Simulation summary

compound, space group, case, measured, method, remark, result
ordered CsPbCl1.5Br1.5, P-4m2, -, "CsPbCl1.5Br1.5 (alloy, Pnma): band gap 2.6 eV (diffuse reflectance)", PBE, -, calculated energy gap 1.91 eV
Sn2InAu2Sb, P-4m2, -, -, PBEsol, doubtful, density of states N(E) averaged over approximately E_F ± 0.2 eV 0.462 states/eV per atom
SnSSe, C2/m, uniaxial strain ∥ [010]: +1%, "SnSSe (alloy, P-3m1): band gap 1.59 eV (nanostructure, diffuse reflectance)", PBEsol+D3(BJ), -, calculated energy gap 0.54 eV
ZnRhY2, P4/mmm, "+3% equibiaxial strain in (001), other strain components zero", -, MACE-MPA-0 (machine-learned potential), -, E_strain 21.78 meV/atom; average in-plane stress (σ_xx + σ_yy)/2 (tensile > 0) 4.988 GPa
Hg2SeTe, P-4m2, -3% uniaxial strain along [001], -, revTPSS, -, V/N 32.6 Å³ per atom
tetragonal Nb5Ge3, -, "biaxial ε_∥ = -4.5%, (110) plane", -, LAK, -, density of states N(E) averaged over approximately E_F ± 0.4 eV 0.384 states/eV per atom
BaGeO2, -, "2D sheet, constrained to the PbGeO2 lattice", -, r²SCAN, -, IP 3.17 eV
Li2PNO2, Cmc21, +2% biaxial strain in the (010) plane, -, revPBE+D3(BJ), -, average electron effective mass 0.56 m_e